DFT results

Experimentally, LiF (Fm-3m) at ambient pressure has a volume of 8.17 Å³/atom (diffraction). According to WC, LiF (space group Fm-3m) (at 5 GPa) has a V/N of 8 A^3/atom. According to optB88-vdW, TaW2MoN4 (space group P-3m1) (ε_biax = -2.4% in the (0001) plane, all other strains zero) has an average DOS within approximately ±0.2 eV of the Fermi level of 0.401 states/eV per atom. At the DFT (LDA) level, ordered Hf0.25Zr0.75O2 (space group P-42m) shows a calculated energy gap of 4.0 eV. At the DFT (LDA) level, TaGe2 (space group I4/mmm) (+2% uniaxial strain along [100]) shows an average DOS within approximately ±0.2 eV of the Fermi level of 0.266 states/eV per atom, an average vF of 7.990 10⁵ m/s, a strain-induced change in total energy of 4.044 meV/atom and a uniaxial stress (+ tensile, − compressive) of 4.064 GPa. According to PBE+U, NiCrO3 (space group R3) (remark: doubtful: the gap is so narrow that the bands may be crossed or inverted) has a calculated energy gap of 0.0 eV. At the DFT (r2SCAN) level, ordered ZnGa0.5Al1.5O4 (space group Cm) (-3% [001] uniaxial strain) shows a calculated energy gap of 2.7 eV. According to DFT-PBEsol, Sc2GaAl3N6 (space group Cm) (+1% [001] uniaxial strain) has a V/N of 12 A^3/atom. According to DFT-PBE, Tl2ClBr (space group P4mm) has a formation energy of -1.0 eV atom⁻¹. In the lab, ZrC (Fm-3m) shows a formation enthalpy of -48.5 kcal/mol (298 K). According to DFT-PBEsol, B1 zirconium carbide has a formation energy of -0.9 eV atom⁻¹. According to DFT (LDA), ScInGa2O6 (space group R3) (under biaxial strain of -0.75% in the (0001) plane) has a calculated energy gap of 2.8 eV. According to PBE+U, Ca3CrFeO6 (space group R-3c) has a formation energy of -2.8 eV atom⁻¹. At the DFT (r2SCAN) level, ordered Hf0.2Ti0.8N (space group Immm) shows a V/N of 10 A^3/atom. Experimentally, KTaO3 (Pm-3m) has a volume of 12.69 Å³/atom (298 K, diffraction). At the DFT-PBEsol level, cubic potassium tantalate shows a V/N of 13 A^3/atom. According to DFT-PBE, Cu2In (space group Amm2) has a V/N of 16 A^3/atom. In the lab, Ga2Te3 (sphalerite, F-43m) shows a density of 5.75 g/cm³. At the DFT-PBE level, gallium(III) telluride (space group Cc) shows a density ρ of 5.295 g cm⁻³, a mean nearest-neighbour distance of 2.636 Å, an a-axis length of 7.344 Å, a lattice constant b of 12.88 Å, a lattice parameter c of 7.317 Å and a ∠(a, c) of the conventional cell of 108.8 deg. At the DFT-PBE level, KCuZrS3 (space group Cmcm) (remark: doubtful) shows a mh* (harmonic average over directions) of 0.554 m₀. At the DFT-PBE level, FeTeS (space group Pmn21) (+2.25% shear strain between [001] and [100]) shows a softest optical mode frequency at q = 0 (negative if unstable) of 122.9 cm^-1. At the DFT-PBEsol level, BeCe2As2Te (space group P-6m2) (at 4.5 gigapascals) shows an a-axis length of 4.292 Å, a lattice parameter c of 10.58 Å, a density ρ of 5.577 g cm⁻³, a mean nearest-neighbour distance of 2.473 Å, a minimum first-shell coordination distance d_min of Be of 2.026 Å and a d_max from Be to its first coordination shell of 2.026 Å. At the PBE+D3(BJ) level, MoReSn2S8 (space group P3m1) (under biaxial strain of +1.5% in the (0001) plane) shows an a-axis length of 3.444 Å, a lattice parameter c of 23.45 Å, a density ρ of 5.352 g cm⁻³, a mean nearest-neighbour distance of 2.513 Å, a minimum first-shell coordination distance d_min of Re of 2.431 Å and a d_max from Re to its first coordination shell of 2.433 Å. At the SevenNet-l3i5 (machine-learned potential) level, AuAlSb4O12 (space group P2/m) shows a V/N of 13 A^3/atom. According to DFT-PBEsol, δ-Al3Pd2 (space group P-3m1) has an average DOS within approximately ±0.2 eV of the Fermi level of 0.233 states/eV per atom, a Drude ħω_p (rms average over x, y and z) of 5.868 eV, a Drude plasma frequency for light polarized in the basal plane of 6.243 eV, a Drude ħω_p (c-axis component) of 5.034 eV, an orientation-averaged ρλ product of 13.99 10⁻¹⁶ Ω m² and an in-plane ρλ product of 12.43 10⁻¹⁶ Ω m². At the r²SCAN+rVV10 level, MnFe2Co4Ni5 (space group Pmmm) (at 12 gigapascals) shows an average DOS within approximately ±0.4 eV of the Fermi level of 0.656 states/eV per atom, a degree of spin polarisation around EF of -50.93 % and a maximum atom-resolved spin moment of 3.205 μB. At the CHGNet 0.3.0 (machine-learned potential) level, CoZnOS (space group P3m1) shows a V/N of 16 A^3/atom. According to DFT-PBE, ordered Hf0.5Zr0.5O2 (space group P-4m2) (under biaxial strain of +1% in the (001) plane) has a strain-induced change in total energy of 3.881 meV/atom and a mean in-plane normal stress in the tension-positive convention of 5.425 GPa. According to DFT (r2SCAN), ordered InTe0.5S0.5 (space group Ima2) has an a-axis length of 6.850 Å, a lattice constant b of 8.381 Å, a lattice parameter c of 8.318 Å, a density ρ of 5.415 g cm⁻³, a mean nearest-neighbour distance of 2.811 Å and a minimum first-shell coordination distance d_min of S of 2.497 Å. According to DFT (LDA), cesium hexachlororhenate (space group Fm-3m) has a νH of 0.278, a longitudinal sound speed in the polycrystalline material of 2.836 km/s, a speed of sound (shear waves, polycrystal) of 1.571 km/s and a Debye temperature derived from elastic moduli of 175.2 K. According to DFT-PBEsol, Ti3VO8 (space group Cmmm) (started as Cmmm (form 1)) has a maximum atom-resolved spin moment of 0.657 μB. As measured, In0.75Al0.25P (alloy, P63mc) has a band gap of 2.05 eV (nanostructure, 300 K, cathodoluminescence). According to HSE06@PBE, ordered In0.75Al0.25P (space group Cm) (uniaxial [001] strain of -2.4%, laterally clamped) has a calculated energy gap of 1.9 eV. At the PBE+U level, tetragonal scheelite bismuth vanadate (space group I41/a) shows a maximum atom-resolved spin moment of 0.000 μB. At the PET-OMAD-S (machine-learned potential) level, ordered Hf0.6Ti0.4N (space group R-3m) (+2% [0001] uniaxial strain) shows a V/N of 11 A^3/atom. According to PBE+D3, antifluorite lithium sulfide (space group Fm-3m) has a mh* (harmonic average over directions) of 0.711 m₀. Experimentally, MgAg (beta', Pm-3m) has a density of 6.07 g/cm³ (single crystal, 200 K). According to DFT (r2SCAN), MgAg (space group Cmcm) has a density ρ of 5.884 g cm⁻³, a mean nearest-neighbour distance of 2.823 Å, an a-axis length of 3.007 Å, a lattice constant b of 10.79 Å, a lattice parameter c of 4.599 Å and an avg. NN distance at the Mg site (7 neighbors) of 2.912 Å.